Crystal, Symmetry, Functional, Mean atomic volume [Å³/atom], experimental value
CsRbSnClF3, Pnma, r2SCAN+rVV10, 25, -
Na2ZnSiSe4, "I-4, tetragonal", r2SCAN+rVV10, 25, -
sodium thallium oxide (NaTlO), "P3m1, trigonal", r2SCAN, 19, -
gold tantalum sulfide (AuTaS2), "P-6m2, hexagonal", r2SCAN, 19, -
lithium platinum antimonide (Li2PtSb), "F-43m, cubic", r2SCAN, 16, -
1T-NbSe2, P-3m1, r2SCAN, 23, NbSe2 (P-6m2): volume = 22.24 Å³/atom (diffraction)
ThGeH, P-6m2, PBE, 20, -
calcium copper hydride (Ca2CuH6), "I4/mmm, tetragonal", r2SCAN, 9, -
intermetallic NaLi2, "Fd-3m, cubic", PBE, 26, -
WMo3Se2S6, P-6m2, r2SCAN+D4, 19, -
chalcopyrite zinc germanium nitride, -, r2SCAN, 11, ZnGeN2 (Pna21): volume = 11.40 Å³/atom (diffraction)
scandium cobalt hydride (ScCoH3), "Pm-3m, cubic", r2SCAN, 7, -
phosphonitrilic chloride, "Pnma, orthorhombic", r2SCAN+D4, 23, PNCl2 (P212121): volume = 23.55 Å³/atom (diffraction)
bismuth sulfoiodide, "P4/mmm, tetragonal", r2SCAN+D4, 32, BiSI (Pnma): volume = 29.62 Å³/atom (diffraction)
intermetallic Sr3TbHg3Tl, "R-3m, rhombohedral", r2SCAN, 30, -
ordered Cs0.2Rb0.6Na0.2H, "P4/nmm, tetragonal", r2SCAN+rVV10, 25, -
AuSb7Te2, R-3m, PBEsol, 28, -
tin niobium oxide (SnNbO3), "R3m, rhombohedral", r2SCAN, 14, -
strontium zinc silicide (SrZnSi), "P63/mmc, hexagonal", r2SCAN, 24, -
Th3SiN, Cmcm, r2SCAN, 23, -
rubidium lithium lanthanum fluoride (Rb2LiLaF6), "Fm-3m, cubic", r2SCAN, 17, -
intermetallic LiBa4Au2, "P3m1, trigonal", r2SCAN, 45, -
potassium ruthenium tin hydride (K2RuSnH6), "Fm-3m, cubic", HSE06, 13, -
B2 ScRu, Pm-3m, r2SCAN, 16, volume = 16.43 Å³/atom (diffraction)
Ag2GeS3, "Cmc21, orthorhombic", r2SCAN, 22, volume = 22.06 Å³/atom (diffraction)
yttrium scandium zirconium nitride (YSc2ZrN4), "R3m, rhombohedral", r2SCAN, 12, -
cadmium tin arsenide (Cd2SnAs2), "P-3m1, trigonal", r2SCAN, 25, -
tantalum vanadium phosphide (TaVP), "I4/mmm, tetragonal", PBEsol, 14, -
SrAgPb, P63/mmc, r2SCAN+rVV10, 28, -
iridium copper boride (Ir4CuB2), "C2/m, monoclinic", r2SCAN, 12, -
cesium copper sulfide (CsCu2S2), "I4/mmm, tetragonal", r2SCAN+rVV10, 21, -
rubidium germanium chloride, "P21/m, monoclinic", rev-vdW-DF2, 30, volume = 30.86 Å³/atom (diffraction)